Relaxed structures from a DFT study of interstitial Zn in Bi2Te3 (R-3m)

They can include metastable forms and reference structures, such as a clean host or a free molecule. Learned potentials proposed many of the starting structures, and made any amorphous part.

A periodic cell (Bi20Te30Zn, charge +2), relaxed in r2SCAN+rVV10:
51
Lattice="-10.9873 3.8061 0 -2.1975 6.3435 -10.4599 -2.1975 -8.8809 -10.4599" pbc="T T T"
Te -15.358 1.252 -20.883
Bi -13.14 -0.049 -18.84
Bi -8.772 -0.011 -18.829
Te -10.964 -1.332 -17.096
Te -6.59 -1.335 -17.109
Te -13.221 2.467 -17.131
Te -8.823 2.499 -17.104
Te -13.135 -2.508 -14.275
Te -8.769 -2.532 -14.307
Te -4.381 -2.503 -14.279
Te -10.982 1.301 -14.307
Te -6.608 1.292 -14.265
Te -13.182 5.102 -14.299
Te -8.772 5.105 -14.267
Bi -8.827 -0.035 -12.58
Bi -11.033 3.804 -12.589
Bi -10.953 -3.83 -12.53
Bi -6.6 -3.798 -12.541
Bi -13.181 0.035 -12.542
Bi -4.426 -0.013 -12.516
Bi -6.737 3.725 -12.452
Bi -13.052 7.487 -12.452
Te -8.772 -5.103 -10.459
Te -11.001 -1.301 -10.46
Te -6.622 -1.285 -10.476
Te -2.218 -1.278 -10.484
Te -4.398 2.526 -10.462
Te -10.927 6.299 -10.453
Te -4.396 -5.04 -10.446
Te -8.865 2.49 -10.424
Te -6.553 6.331 -10.428
Bi -6.721 1.282 -8.552
Bi -2.195 -6.541 -8.534
Bi -4.484 -2.543 -8.458
Bi -11.035 1.167 -8.473
Bi -2.189 1.303 -8.494
Bi -8.635 5.133 -8.474
Bi -8.815 -2.577 -8.399
Bi -4.371 5.019 -8.352
Te -8.83 -0.046 -6.695
Te -4.432 -0.025 -6.694
Te -6.604 3.723 -6.682
Te -10.983 3.759 -6.731
Te -2.284 -3.851 -6.642
Te -2.182 3.731 -6.643
Zn -2.208 -1.302 -5.976
Te -8.761 2.544 -3.794
Te -4.337 2.572 -3.813
Te -2.197 -1.259 -3.402
Bi -6.538 1.291 -2.06
Bi -2.141 1.46 -1.989

A periodic cell (Bi20Te30Zn), relaxed in r2SCAN+rVV10:
51
Lattice="-10.9873 3.8061 0 -2.1975 6.3435 -10.4599 -2.1975 -8.8809 -10.4599" pbc="T T T"
Bi -13.171 -0.035 -18.887
Bi -8.81 -0.002 -18.846
Te -10.998 -1.319 -17.122
Te -6.632 -1.304 -17.098
Te -13.223 2.491 -17.132
Te -13.17 -2.482 -14.263
Te -8.793 -2.473 -14.28
Te -4.379 -2.467 -14.299
Te -10.968 1.322 -14.304
Te -13.174 5.139 -14.282
Te -6.587 1.307 -14.101
Bi -6.584 -3.791 -12.574
Bi -13.185 0.03 -12.554
Bi -10.982 3.825 -12.601
Bi -10.995 -3.769 -12.497
Bi -8.85 -0.012 -12.488
Bi -4.365 0.01 -12.485
Bi -13.149 7.639 -12.524
Bi -6.585 3.844 -12.269
Te -8.787 -5.055 -10.469
Te -4.411 -5.124 -10.53
Te -6.623 -1.259 -10.492
Te -13.127 2.536 -10.472
Te -8.841 2.539 -10.452
Te -10.931 6.37 -10.475
Te -13.181 10.133 -10.459
Te -11.04 -1.292 -10.448
Te -4.358 2.526 -10.431
Te -6.57 6.395 -10.397
Bi -4.394 -2.574 -8.657
Bi -2.21 -6.407 -8.42
Bi -8.823 -2.563 -8.403
Bi -6.617 1.261 -8.441
Bi -2.132 1.282 -8.439
Bi -8.785 5.048 -8.372
Bi -4.397 5.059 -8.353
Bi -10.982 1.254 -8.323
Te -4.398 -0.037 -6.824
Te -2.281 -3.863 -6.689
Te -6.528 -3.754 -6.666
Te -8.794 -0.062 -6.643
Te -6.601 3.743 -6.63
Te -2.186 3.742 -6.646
Te -11.001 3.755 -6.622
Zn -4.383 -2.546 -5.24
Te -2.256 -1.319 -3.8
Te -6.491 -1.217 -3.776
Te -8.747 2.584 -3.793
Te -4.354 2.573 -3.83
Bi -2.174 1.276 -2.08
Bi -6.576 1.33 -2.05

A periodic cell (Bi20Te30Zn, charge +1, atomic moments summing to 0.7 μB), relaxed in r2SCAN+rVV10:
51
Lattice="-10.9873 3.8061 0 -2.1975 6.3435 -10.4599 -2.1975 -8.8809 -10.4599" pbc="T T T"
Te -15.352 1.246 -20.883
Bi -13.143 -0.052 -18.859
Bi -8.771 -0.01 -18.844
Te -10.967 -1.341 -17.105
Te -6.598 -1.337 -17.106
Te -13.215 2.459 -17.125
Te -13.147 -2.515 -14.278
Te -8.776 -2.523 -14.297
Te -4.376 -2.498 -14.298
Te -10.987 1.294 -14.336
Te -6.616 1.304 -14.271
Te -13.198 5.129 -14.3
Bi -13.178 0.026 -12.565
Bi -8.835 -0.015 -12.561
Bi -11.013 3.793 -12.608
Bi -10.957 -3.829 -12.535
Bi -6.594 -3.783 -12.545
Bi -4.413 0.004 -12.536
Bi -6.747 3.717 -12.444
Bi -13.047 7.517 -12.401
Te -8.77 -5.099 -10.476
Te -11.017 -1.313 -10.486
Te -6.638 -1.265 -10.492
Te -2.217 -1.278 -10.504
Te -8.884 2.495 -10.458
Te -4.42 2.515 -10.458
Te -4.394 -5.037 -10.448
Te -10.907 6.285 -10.441
Te -6.558 6.348 -10.428
Bi -2.201 -6.501 -8.458
Bi -4.478 -2.537 -8.487
Bi -11.024 1.154 -8.482
Bi -6.702 1.281 -8.49
Bi -2.187 1.286 -8.505
Bi -8.819 -2.579 -8.414
Bi -4.366 5.017 -8.368
Bi -8.636 5.108 -8.442
Te -6.629 -3.837 -6.66
Te -2.287 -3.825 -6.67
Te -8.843 -0.057 -6.688
Te -4.406 -0.046 -6.703
Te -10.983 3.732 -6.744
Te -6.591 3.728 -6.653
Te -2.18 3.725 -6.659
Zn -2.206 -1.304 -5.908
Te -6.576 -1.232 -3.836
Te -8.759 2.53 -3.801
Te -4.33 2.568 -3.806
Te -2.185 -1.263 -3.335
Bi -6.541 1.281 -2.08
Bi -2.141 1.442 -1.949

A periodic cell (Bi20Te30Zn, charge +1, atomic moments summing to 0.7 μB), relaxed in r2SCAN+rVV10:
51
Lattice="-10.9873 3.8061 0 -2.1975 6.3435 -10.4599 -2.1975 -8.8809 -10.4599" pbc="T T T"
Bi -13.169 -0.03 -18.887
Bi -8.789 -0.02 -18.84
Te -10.998 -1.31 -17.108
Te -6.624 -1.322 -17.091
Te -13.219 2.488 -17.139
Te -13.169 -2.493 -14.276
Te -8.792 -2.478 -14.281
Te -4.37 -2.465 -14.296
Te -10.97 1.314 -14.306
Te -13.159 5.128 -14.284
Te -8.701 5.111 -14.227
Te -6.589 1.335 -14.15
Bi -6.587 -3.776 -12.574
Bi -13.197 0.019 -12.565
Bi -10.982 3.802 -12.583
Bi -10.997 -3.774 -12.498
Bi -8.857 -0.006 -12.514
Bi -4.355 0.017 -12.494
Bi -13.134 7.601 -12.51
Bi -6.572 3.835 -12.284
Te -8.781 -5.062 -10.475
Te -4.403 -5.113 -10.519
Te -6.618 -1.256 -10.494
Te -13.15 2.539 -10.486
Te -2.2 6.334 -10.453
Te -10.945 6.356 -10.481
Te -11.025 -1.275 -10.444
Te -8.817 2.537 -10.44
Te -4.364 2.522 -10.431
Te -6.578 6.383 -10.408
Bi -4.408 -2.566 -8.642
Bi -2.226 -6.43 -8.431
Bi -8.836 -2.523 -8.416
Bi -6.627 1.251 -8.432
Bi -2.126 1.273 -8.414
Bi -4.393 5.047 -8.354
Bi -8.772 5.06 -8.362
Bi -10.985 1.278 -8.342
Te -4.395 -0.067 -6.775
Te -6.567 -3.778 -6.682
Te -2.275 -3.844 -6.698
Te -8.81 -0.049 -6.64
Te -6.608 3.736 -6.634
Te -2.188 3.745 -6.646
Te -10.999 3.764 -6.619
Zn -4.387 -2.543 -5.234
Te -2.216 -1.294 -3.784
Te -8.75 2.587 -3.785
Te -4.358 2.594 -3.836
Bi -2.194 1.291 -2.086
Bi -6.557 1.354 -2.037

A periodic cell (Bi20Te30Zn, charge +1, atomic moments summing to 0.7 μB), relaxed in r2SCAN+rVV10 with forces of up to 0.10 eV/Å left:
51
Lattice="-10.9873 3.8061 0 -2.1975 6.3435 -10.4599 -2.1975 -8.8809 -10.4599" pbc="T T T"
Bi -13.157 -0.021 -18.809
Bi -8.776 -0.03 -18.806
Te -10.988 -1.343 -17.082
Te -6.575 -1.331 -17.095
Te -13.186 2.492 -17.098
Te -8.808 2.487 -17.091
Te -8.748 -2.486 -14.287
Te -4.37 -2.494 -14.273
Te -10.979 1.329 -14.28
Te -6.56 1.34 -14.289
Te -13.158 5.123 -14.301
Te -13.135 -2.492 -14.242
Te -8.766 5.146 -14.139
Bi -8.778 0.029 -12.571
Bi -4.397 0.018 -12.559
Bi -13.158 7.612 -12.575
Bi -6.577 -3.779 -12.535
Bi -10.948 -3.732 -12.497
Bi -13.184 0.029 -12.496
Bi -11.045 3.805 -12.514
Bi -6.53 3.822 -12.487
Te -13.13 -5.079 -10.464
Te -4.382 -5.093 -10.453
Te -10.972 -1.263 -10.472
Te -6.592 -1.304 -10.511
Te -4.343 2.535 -10.48
Te -8.797 2.552 -10.49
Te -8.763 -5.041 -10.405
Te -2.223 -1.276 -10.447
Te -10.995 6.337 -10.428
Te -6.545 6.324 -10.418
Bi -6.607 1.248 -8.634
Bi -2.174 -6.379 -8.419
Bi -8.784 -2.561 -8.377
Bi -4.412 -2.621 -8.428
Bi -11.021 1.276 -8.421
Bi -8.806 5.055 -8.419
Bi -4.318 5.069 -8.398
Bi -2.177 1.272 -8.338
Te -2.215 -3.857 -6.681
Te -4.442 -0.052 -6.684
Te -8.757 0.021 -6.68
Te -6.579 3.729 -6.748
Te -10.993 3.746 -6.64
Te -2.19 3.753 -6.608
Zn -6.54 1.227 -5.23
Te -2.147 -1.223 -3.817
Te -4.399 2.509 -3.776
Te -8.674 2.563 -3.771
Bi -2.133 1.254 -2.041
Bi -6.558 1.303 -1.81

A periodic cell (Bi20Te30Zn, charge +1, atomic moments summing to 0.7 μB), relaxed in r2SCAN+rVV10 with forces of up to 0.15 eV/Å left:
51
Lattice="-10.9873 3.8061 0 -2.1975 6.3435 -10.4599 -2.1975 -8.8809 -10.4599" pbc="T T T"
Bi -8.831 -0.125 -18.955
Bi -13.19 -0.035 -18.894
Te -6.629 -1.338 -17.19
Te -13.148 2.54 -17.209
Te -11.024 -1.333 -17.134
Zn -10.922 3.588 -15.685
Te -4.379 -2.515 -14.363
Te -13.206 -2.515 -14.32
Te -8.773 -2.499 -14.334
Te -6.565 1.282 -14.343
Te -8.815 5.012 -14.298
Te -13.059 5.071 -14.296
Te -10.988 1.26 -14.164
Bi -10.992 -3.808 -12.613
Bi -6.61 -3.812 -12.612
Bi -4.356 -0.015 -12.644
Bi -6.545 3.757 -12.573
Bi -13.284 -0.043 -12.545
Bi -8.726 -0.016 -12.521
Bi -13.159 7.653 -12.545
Bi -10.955 3.815 -12.304
Te -8.802 -5.136 -10.577
Te -4.442 -5.117 -10.492
Te -11.015 -1.278 -10.545
Te -6.532 -1.29 -10.537
Te -2.218 -1.293 -10.485
Te -8.748 2.493 -10.47
Te -4.356 2.515 -10.523
Te -10.972 6.348 -10.464
Te -6.603 6.294 -10.503
Bi -8.788 -2.557 -8.701
Bi -2.249 -6.362 -8.477
Bi -10.999 1.232 -8.467
Bi -4.387 5.022 -8.479
Bi -4.365 -2.542 -8.393
Bi -2.179 1.232 -8.416
Bi -6.523 1.253 -8.448
Bi -8.789 5.03 -8.397
Te -6.66 -3.87 -6.775
Te -8.78 -0.094 -6.81
Te -2.202 -3.884 -6.692
Te -4.396 -0.064 -6.66
Te -10.999 3.719 -6.678
Te -6.59 3.728 -6.685
Te -2.211 3.749 -6.705
Te -8.762 2.551 -3.881
Te -4.382 2.551 -3.863
Te -2.163 -1.262 -3.838
Bi -6.591 1.276 -2.124
Bi -2.219 1.262 -2.08
Te -10.985 3.783 -0.063

A periodic cell (Bi20Te30Zn), relaxed in r2SCAN+rVV10:
51
Lattice="-10.9873 3.8061 0 -2.1975 6.3435 -10.4599 -2.1975 -8.8809 -10.4599" pbc="T T T"
Te -15.343 1.242 -20.869
Bi -13.138 -0.065 -18.873
Bi -8.769 -0.016 -18.86
Te -10.965 -1.36 -17.104
Te -6.599 -1.337 -17.106
Te -13.211 2.455 -17.127
Te -10.994 1.287 -14.372
Te -13.159 -2.528 -14.292
Te -8.782 -2.517 -14.29
Te -4.382 -2.483 -14.322
Te -6.623 1.317 -14.285
Te -13.218 5.166 -14.303
Bi -10.959 -3.834 -12.55
Bi -13.182 0.011 -12.597
Bi -4.405 0.023 -12.553
Bi -10.99 3.783 -12.641
Bi -6.593 -3.764 -12.544
Bi -8.845 0.013 -12.547
Bi -6.754 3.712 -12.449
Bi -13.036 7.523 -12.334
Te -8.772 -5.096 -10.49
Te -11.034 -1.322 -10.515
Te -2.214 -1.277 -10.532
Te -6.652 -1.238 -10.505
Te -8.904 2.495 -10.496
Te -4.446 2.508 -10.451
Te -4.393 -5.028 -10.447
Te -10.873 6.258 -10.422
Te -6.563 6.362 -10.427
Bi -4.471 -2.518 -8.507
Bi -11.019 1.139 -8.497
Bi -2.187 1.27 -8.516
Bi -2.202 -6.466 -8.405
Bi -8.819 -2.575 -8.432
Bi -6.699 1.292 -8.425
Bi -4.36 5.012 -8.373
Bi -8.622 5.068 -8.384
Te -10.996 3.709 -6.754
Te -6.63 -3.83 -6.678
Te -2.289 -3.796 -6.688
Te -8.862 -0.069 -6.68
Te -4.384 -0.052 -6.706
Te -2.174 3.714 -6.666
Te -6.566 3.728 -6.599
Zn -2.214 -1.294 -5.845
Te -6.575 -1.214 -3.883
Te -8.767 2.505 -3.802
Te -4.325 2.57 -3.803
Te -2.157 -1.27 -3.273
Bi -6.537 1.271 -2.098
Bi -2.151 1.425 -1.908

A periodic cell (Bi38Te57Zn, charge +1, atomic moments summing to 0.7 μB), relaxed in r2SCAN+rVV10:
96
Lattice="-4.3949 10.1496 -10.4599 -15.3822 3.8061 0 -4.3949 12.687 10.4599" pbc="T T T"
Te -19.741 13.986 -10.412
Bi -17.578 12.691 -8.404
Bi -13.218 12.652 -8.418
Bi -8.77 12.668 -8.397
Te -13.17 15.205 -6.753
Te -4.373 7.61 -6.71
Te -15.373 11.404 -6.701
Te -10.976 11.427 -6.707
Te -6.565 11.418 -6.702
Te -17.567 15.228 -6.708
Te -8.806 15.227 -6.735
Te -10.97 6.352 -3.721
Te -6.573 6.36 -3.723
Te -17.552 10.183 -3.708
Te -13.163 10.19 -3.722
Te -8.778 10.177 -3.725
Te -4.369 10.181 -3.713
Te -15.375 13.989 -3.737
Te -10.98 13.998 -3.716
Te -6.576 13.984 -3.716
Te -17.585 17.806 -3.747
Te -13.163 17.81 -3.705
Te -8.752 17.801 -3.686
Bi -8.758 5.067 -2.054
Bi -15.389 16.541 -2.101
Bi -13.147 5.1 -1.991
Bi -4.356 5.104 -2.04
Bi -15.329 8.93 -2.007
Bi -10.96 8.89 -2.035
Bi -6.564 8.91 -2.034
Bi -17.551 12.717 -1.998
Bi -13.172 12.726 -2.04
Bi -8.772 12.713 -2.031
Bi -19.756 16.515 -2.016
Bi -10.953 16.538 -2.029
Bi -6.543 16.5 -2.002
Bi -17.57 20.348 -2.044
Bi -8.628 20.275 -1.904
Bi -13.277 20.229 -1.834
Te -10.964 3.806 0.012
Te -6.577 3.796 0.022
Te -2.176 3.876 0.05
Te -13.171 7.629 0.016
Te -8.786 7.599 -0.018
Te -4.377 7.619 -0.003
Te -15.373 11.449 0.018
Te -11.002 11.43 -0.016
Te -6.588 11.438 -0.027
Te -17.564 15.255 0.015
Te -13.209 15.264 0.018
Te -8.786 15.252 -0.003
Te -19.755 19.04 0.025
Te -15.429 19.018 0.05
Te -10.967 19.036 0.039
Te -21.913 22.834 0.045
Te -17.553 22.834 0.014
Te -13.161 22.858 0.034
Bi -6.618 6.196 1.924
Bi -8.864 10.105 1.912
Bi -4.383 10.144 1.921
Bi -11.133 14.014 1.895
Bi -6.61 14.005 1.941
Bi -11.005 6.332 2.03
Bi -13.223 10.152 2.042
Bi -17.504 17.814 2.05
Bi -8.789 17.765 2.049
Bi -15.381 6.358 2.064
Bi -17.597 10.189 2.079
Bi -15.42 13.965 2.057
Bi -13.181 17.8 2.075
Bi -19.745 21.539 2.079
Bi -15.364 21.608 2.051
Bi -10.968 21.569 2.05
Te -8.822 12.682 3.643
Te -10.981 8.881 3.706
Te -6.604 8.884 3.652
Te -17.613 12.723 3.744
Te -13.183 12.705 3.715
Te -19.858 16.441 3.725
Te -10.988 16.473 3.71
Te -6.582 16.472 3.731
Te -15.383 8.904 3.765
Te -15.37 16.503 3.758
Te -17.537 20.308 3.761
Te -13.162 20.331 3.757
Zn -6.656 11.4 4.524
Te -15.37 11.451 6.732
Te -13.145 15.217 6.73
Te -10.952 11.416 6.762
Te -17.545 15.243 6.77
Te -8.742 15.245 6.762
Te -19.747 19.071 6.772
Te -6.591 11.446 7.093
Bi -10.927 13.929 8.424
Bi -15.321 13.983 8.446
Bi -6.529 14.12 8.558

A periodic cell (Bi38Te57Zn, charge +2), relaxed in r2SCAN+rVV10:
96
Lattice="-4.3949 10.1496 -10.4599 -15.3822 3.8061 0 -4.3949 12.687 10.4599" pbc="T T T"
Bi -17.568 12.684 -8.422
Bi -13.204 12.653 -8.425
Bi -8.758 12.667 -8.405
Te -13.175 15.213 -6.751
Te -4.383 7.61 -6.71
Te -15.377 11.405 -6.696
Te -10.976 11.429 -6.7
Te -6.572 11.412 -6.701
Te -17.574 15.222 -6.711
Te -8.811 15.227 -6.733
Te -10.982 6.331 -3.789
Te -6.591 6.34 -3.801
Te -17.568 10.15 -3.793
Te -8.791 10.149 -3.798
Te -4.396 10.148 -3.794
Te -13.181 10.157 -3.8
Te -6.597 13.949 -3.807
Te -15.39 13.959 -3.811
Te -10.998 13.965 -3.795
Te -17.602 17.773 -3.813
Te -13.192 17.771 -3.789
Te -8.779 17.769 -3.773
Bi -8.788 5.06 -2.094
Bi -4.391 5.088 -2.105
Bi -15.355 8.913 -2.056
Bi -10.989 8.874 -2.091
Bi -6.597 8.885 -2.085
Bi -17.583 12.681 -2.081
Bi -13.204 12.694 -2.095
Bi -8.803 12.689 -2.091
Bi -19.805 16.483 -2.078
Bi -15.436 16.508 -2.146
Bi -10.986 16.508 -2.086
Bi -6.578 16.478 -2.091
Bi -17.603 20.321 -2.088
Bi -13.169 5.079 -2.045
Bi -13.235 20.249 -1.984
Bi -8.619 20.22 -1.93
Te -15.362 3.809 0.004
Te -10.971 3.796 -0.02
Te -6.583 3.782 -0.012
Te -2.191 3.869 0.013
Te -13.184 7.618 -0.021
Te -8.797 7.602 -0.039
Te -4.389 7.612 -0.031
Te -15.39 11.438 -0.021
Te -11.007 11.419 -0.043
Te -6.6 11.422 -0.05
Te -17.578 15.227 -0.03
Te -13.212 15.242 -0.012
Te -8.794 15.237 -0.041
Te -19.769 19.033 -0.025
Te -15.411 19.011 0.015
Te -10.989 19.022 -0.006
Te -21.908 22.801 0.005
Te -17.558 22.824 -0.02
Te -13.184 22.836 -0.005
Bi -6.602 6.175 1.868
Bi -8.87 10.113 1.91
Bi -4.379 10.125 1.91
Bi -11.134 14.023 1.86
Bi -6.606 14.016 1.917
Bi -17.481 17.805 1.931
Bi -15.369 6.345 2.036
Bi -10.998 6.327 2.013
Bi -13.219 10.15 2.016
Bi -15.414 13.957 2.04
Bi -8.78 17.763 2.037
Bi -15.35 21.604 2.049
Bi -10.966 21.565 2.033
Bi -17.584 10.191 2.071
Bi -13.157 17.788 2.067
Bi -19.722 21.541 2.071
Te -11 8.881 3.711
Te -6.612 8.874 3.676
Te -13.188 12.707 3.714
Te -8.803 12.689 3.677
Te -19.812 16.487 3.705
Te -15.389 16.508 3.741
Te -10.98 16.472 3.727
Te -6.584 16.483 3.732
Te -15.388 8.89 3.758
Te -17.614 12.717 3.754
Te -17.542 20.276 3.754
Te -13.168 20.316 3.766
Zn -6.634 11.389 4.46
Te -15.374 11.427 6.658
Te -10.973 11.391 6.667
Te -17.564 15.216 6.702
Te -13.16 15.214 6.664
Te -8.763 15.221 6.69
Te -19.768 19.044 6.703
Te -6.557 11.437 7.03
Bi -10.964 13.899 8.359
Bi -15.34 13.964 8.401
Bi -6.56 14.138 8.533

A periodic cell (Bi20Te30Zn, charge +2), relaxed in r2SCAN+rVV10 with forces of up to 0.10 eV/Å left:
51
Lattice="-10.9873 3.8061 0 -2.1975 6.3435 -10.4599 -2.1975 -8.8809 -10.4599" pbc="T T T"
Te -4.396 -2.534 -20.896
Bi -13.166 -0.021 -18.865
Bi -8.772 -0.028 -18.841
Te -10.994 -1.3 -17.085
Te -6.625 -1.334 -17.087
Te -13.22 2.491 -17.139
Te -13.174 -2.505 -14.299
Te -8.792 -2.477 -14.281
Te -4.372 -2.459 -14.296
Te -10.983 1.314 -14.304
Te -13.143 5.12 -14.278
Te -6.598 1.371 -14.195
Te -8.7 5.082 -14.225
Bi -6.593 -3.765 -12.568
Bi -13.21 0.005 -12.588
Bi -10.979 3.795 -12.556
Bi -11 -3.783 -12.517
Bi -8.88 0.01 -12.527
Bi -4.345 0.025 -12.509
Bi -13.122 7.573 -12.493
Bi -6.55 3.824 -12.296
Te -8.782 -5.075 -10.489
Te -4.402 -5.102 -10.504
Te -11.02 -1.254 -10.452
Te -6.621 -1.252 -10.494
Te -13.179 2.542 -10.507
Te -10.952 6.335 -10.469
Te -8.787 2.535 -10.42
Te -4.361 2.519 -10.431
Te -6.58 6.372 -10.421
Bi -4.43 -2.553 -8.637
Bi -2.253 -6.454 -8.433
Bi -8.852 -2.496 -8.435
Bi -6.635 1.244 -8.416
Bi -10.987 1.289 -8.369
Bi -2.105 1.26 -8.399
Bi -4.387 5.032 -8.359
Bi -8.76 5.073 -8.338
Te -6.612 -3.798 -6.701
Te -2.275 -3.814 -6.7
Te -4.384 -0.1 -6.725
Te -8.825 -0.041 -6.649
Te -6.607 3.731 -6.633
Te -2.186 3.744 -6.644
Te -10.986 3.765 -6.621
Zn -4.382 -2.549 -5.247
Te -2.17 -1.276 -3.768
Te -8.75 2.585 -3.785
Te -4.357 2.604 -3.839
Bi -2.212 1.298 -2.084
Bi -6.533 1.376 -2.034

A periodic cell (Bi20Te30Zn, charge +2), relaxed in r2SCAN+rVV10:
51
Lattice="-10.9873 3.8061 0 -2.1975 6.3435 -10.4599 -2.1975 -8.8809 -10.4599" pbc="T T T"
Te -4.398 -2.55 -20.887
Bi -13.25 -0.046 -18.89
Bi -8.707 -0.026 -18.846
Te -10.993 -1.38 -17.188
Te -6.581 -1.323 -17.074
Te -13.203 2.437 -17.087
Te -8.783 2.463 -17.089
Te -10.954 1.316 -14.3
Te -6.583 1.292 -14.292
Te -13.202 5.126 -14.295
Te -13.092 -2.556 -14.218
Te -8.704 -2.533 -14.209
Te -4.353 -2.515 -14.232
Bi -11.007 3.829 -12.577
Bi -6.632 3.804 -12.581
Bi -6.509 -3.891 -12.476
Bi -8.806 0.028 -12.537
Bi -4.409 0.012 -12.512
Bi -13.129 0.07 -12.49
Bi -13.279 7.608 -12.548
Bi -10.954 -3.796 -12.273
Te -4.347 -5.107 -10.467
Te -13.184 2.521 -10.487
Te -8.816 2.511 -10.506
Te -4.44 2.546 -10.473
Te -6.607 6.344 -10.501
Te -11.032 6.356 -10.51
Te -8.754 -5.113 -10.416
Te -10.968 -1.263 -10.418
Te -6.596 -1.283 -10.434
Bi -8.853 5.036 -8.625
Bi -6.658 1.13 -8.463
Bi -4.383 -2.584 -8.401
Bi -10.988 1.244 -8.362
Bi -2.272 1.276 -8.442
Bi -4.412 5.085 -8.366
Bi -2.158 -6.363 -8.331
Bi -8.788 -2.598 -8.345
Te -4.45 -0.057 -6.69
Te -2.246 3.742 -6.657
Te -11.028 3.804 -6.701
Te -6.689 3.797 -6.709
Te -2.207 -3.853 -6.617
Te -8.827 -0.074 -6.629
Zn -8.633 5.157 -5.168
Te -2.214 -1.234 -3.852
Te -6.592 -1.2 -3.84
Te -8.804 2.645 -3.77
Te -4.36 2.563 -3.821
Bi -2.209 1.223 -2.089
Bi -6.575 1.284 -2.063

A periodic cell (Bi20Te30Zn, charge +2), relaxed in r2SCAN+rVV10 with forces of up to 0.13 eV/Å left:
51
Lattice="-10.9873 3.8061 0 -2.1975 6.3435 -10.4599 -2.1975 -8.8809 -10.4599" pbc="T T T"
Bi -8.871 -0.035 -18.858
Bi -13.208 0.01 -18.814
Te -6.604 -1.377 -17.146
Te -11.044 -1.329 -17.092
Te -8.811 2.449 -17.056
Te -13.183 2.487 -17.053
Zn -6.315 -3.683 -15.515
Te -13.157 -2.505 -14.251
Te -6.568 1.315 -14.263
Te -8.699 -2.552 -14.195
Te -10.962 1.281 -14.207
Te -13.191 5.105 -14.248
Te -4.299 -2.505 -14.147
Bi -11.008 -3.84 -12.523
Bi -8.74 0.07 -12.47
Bi -4.426 0.072 -12.466
Bi -11.01 3.819 -12.491
Bi -6.625 3.844 -12.541
Bi -13.237 7.624 -12.545
Bi -13.097 -0.088 -12.417
Bi -6.569 -3.777 -12.215
Te -8.8 2.525 -10.464
Te -4.434 2.526 -10.472
Te -11.039 6.365 -10.46
Te -6.644 6.361 -10.478
Te -8.792 -5.083 -10.402
Te -4.371 -5.111 -10.386
Te -10.948 -1.304 -10.429
Te -6.587 -1.257 -10.394
Te -2.213 -1.277 -10.408
Bi -4.472 5.063 -8.583
Bi -2.123 -6.364 -8.361
Bi -2.271 1.135 -8.441
Bi -10.986 1.241 -8.38
Bi -8.875 5.083 -8.431
Bi -4.404 -2.589 -8.329
Bi -8.757 -2.549 -8.296
Bi -6.613 1.26 -8.345
Te -11.045 3.765 -6.66
Te -6.661 3.801 -6.696
Te -2.291 3.805 -6.695
Te -2.2 -3.867 -6.615
Te -4.441 -0.056 -6.612
Te -8.816 -0.032 -6.596
Te -6.616 -1.216 -3.806
Te -2.211 -1.198 -3.812
Te -8.819 2.576 -3.823
Te -4.413 2.668 -3.745
Bi -6.699 1.278 -2.059
Bi -2.191 1.291 -2.043
Te -0.02 0.012 -0.02

A periodic cell (Bi20Te30Zn, charge +1, atomic moments summing to 0.6 μB), relaxed in r2SCAN+rVV10:
51
Lattice="-10.9873 3.8061 0 -2.1975 6.3435 -10.4599 -2.1975 -8.8809 -10.4599" pbc="T T T"
Bi -13.204 -0.074 -18.901
Bi -8.793 -0.066 -17.674
Te -13.138 2.433 -17.13
Te -11.283 -1.546 -16.986
Te -6.322 -1.542 -16.936
Te -8.747 -2.543 -14.28
Te -10.929 1.252 -14.257
Te -6.549 1.257 -14.281
Te -13.153 5.073 -14.289
Te -13.204 -2.576 -14.248
Te -4.276 -2.548 -14.239
Bi -10.995 -3.841 -12.585
Bi -6.548 -3.792 -12.566
Bi -6.598 3.775 -12.602
Bi -13.123 -0.029 -12.528
Bi -8.752 -0.031 -12.496
Bi -4.356 -0.02 -12.515
Bi -10.982 3.78 -12.537
Bi -13.179 7.579 -12.539
Te -8.791 -5.081 -10.48
Te -4.339 -5.111 -10.454
Te -6.554 -1.31 -10.469
Te -13.167 2.487 -10.486
Te -8.778 2.486 -10.488
Te -4.406 2.519 -10.495
Te -10.98 6.306 -10.498
Te -6.626 6.291 -10.464
Te -13.175 10.098 -10.47
Te -10.946 -1.35 -10.447
Zn -6.578 -6.369 -9.899
Bi -2.144 -6.435 -8.389
Bi -8.754 -2.547 -8.393
Bi -4.364 -2.548 -8.382
Bi -10.998 1.186 -8.436
Bi -6.591 1.222 -8.429
Bi -2.192 1.217 -8.449
Bi -8.833 4.958 -8.423
Bi -4.392 4.989 -8.439
Te -2.198 -3.903 -6.662
Te -8.816 -0.057 -6.674
Te -4.382 -0.033 -6.68
Te -11.041 3.69 -6.69
Te -6.615 3.717 -6.676
Te -2.227 3.71 -6.7
Te -6.573 -3.545 -6.439
Te -2.171 -1.278 -3.852
Te -8.782 2.546 -3.861
Te -6.586 -1.217 -3.833
Te -4.36 2.551 -3.825
Bi -2.192 1.2 -2.115
Bi -6.624 1.258 -2.123
